Calculated properties

We ran r2SCAN on Nb5VW2 [I4/mmm] and found that its atomic volume is 17.0 A^3/atom.
We ran r2SCAN+rVV10 on BaAcInS4 [P21/m] and found that its atomic volume is 28.3 A^3/atom.
We ran r2SCAN on Mg8Mn [I4/mmm] and found that its atomic volume is 21.6 A^3/atom.
We ran r2SCAN on FePd4Cu [Cmmm] and found that its atomic volume is 14.0 A^3/atom.
When LaMn4Si2 [P4_2/mnm] is calculated with r2SCAN, the atomic volume is 17.4 A^3/atom.
When CaCuW2O8 [P-1] is calculated with r2SCAN+U, the atomic volume is 12.6 A^3/atom.
We ran r2SCAN on ZrAlSb2 [Amm2] and found that its atomic volume is 23.0 A^3/atom.
When La5Sc4Au4 [I4/m] is calculated with r2SCAN, the atomic volume is 27.2 A^3/atom.
We ran r2SCAN on Er2Co2Al [Immm] and found that its atomic volume is 18.0 A^3/atom.
When SrMg3Cu2 [P6/mmm] is calculated with r2SCAN, the atomic volume is 21.9 A^3/atom.
When C12H13N5O2S [P-1] is calculated with r2SCAN+rVV10, the atomic volume is 9.8 A^3/atom.
When CsCl-type GdAl [Pm-3m] is calculated with r2SCAN, the atomic volume is 24.0 A^3/atom.
When Ca5Pd4Au [P4/mmm] is calculated with r2SCAN, the atomic volume is 21.9 A^3/atom.
We ran r2SCAN on CaCrFeP2 [I-4m2] and found that its atomic volume is 16.5 A^3/atom.
When YbIn2O(BO3)2 [C2] is calculated with r2SCAN, the atomic volume is 14.5 A^3/atom.
When HfZr2Ag [P4/mmm] is calculated with r2SCAN, the atomic volume is 21.4 A^3/atom.
We ran r2SCAN on ScZr2In [Cmcm] and found that its atomic volume is 22.6 A^3/atom.
When La2Pd3PtSn2 [P3m1] is calculated with r2SCAN, the atomic volume is 22.2 A^3/atom.
We ran r2SCAN on Au2InGaO6 [C2/c] and found that its atomic volume is 11.9 A^3/atom.
When Ce5YP6 [C2/m] is calculated with r2SCAN, the atomic volume is 25.4 A^3/atom.
We ran r2SCAN on BaHgOsO6 [C2] and found that its atomic volume is 17.4 A^3/atom.
We ran r2SCAN+rVV10 on Ba6BiSe4 [Cmcm] and found that its atomic volume is 39.4 A^3/atom.
We ran r2SCAN+rVV10 on Ba3Sr3As2P4 [P-62m] and found that its atomic volume is 31.4 A^3/atom.
When Sc6Ni5Cu [Cmmm] is calculated with r2SCAN, the atomic volume is 15.8 A^3/atom.
We ran r2SCAN on Ca6Ge2O [Fm-3m] and found that its atomic volume is 24.3 A^3/atom.
We ran r2SCAN on Mo5Fe [Cmmm] and found that its atomic volume is 15.1 A^3/atom.
When Ca2Au2In3 [C2/m] is calculated with r2SCAN, the atomic volume is 24.2 A^3/atom.
We ran r2SCAN on monoclinic SiP2O7 [P2_1/c] and found that its atomic volume is 11.1 A^3/atom. Experiment gives it a volume of 11.01 Å³/atom (diffraction).
We ran r2SCAN on YPd2Ga [R-3m] and found that its atomic volume is 18.7 A^3/atom.
We ran r2SCAN+rVV10 on antifluorite Rb2O [Fm-3m] and found that its atomic volume is 25.0 A^3/atom. In experiments on it, the volume is 25.52 Å³/atom (diffraction).
When Sr2Ag6Al3 [R-3c] is calculated with r2SCAN, the atomic volume is 21.2 A^3/atom.
When Y3Ir3Al [Cmcm] is calculated with r2SCAN, the atomic volume is 20.6 A^3/atom.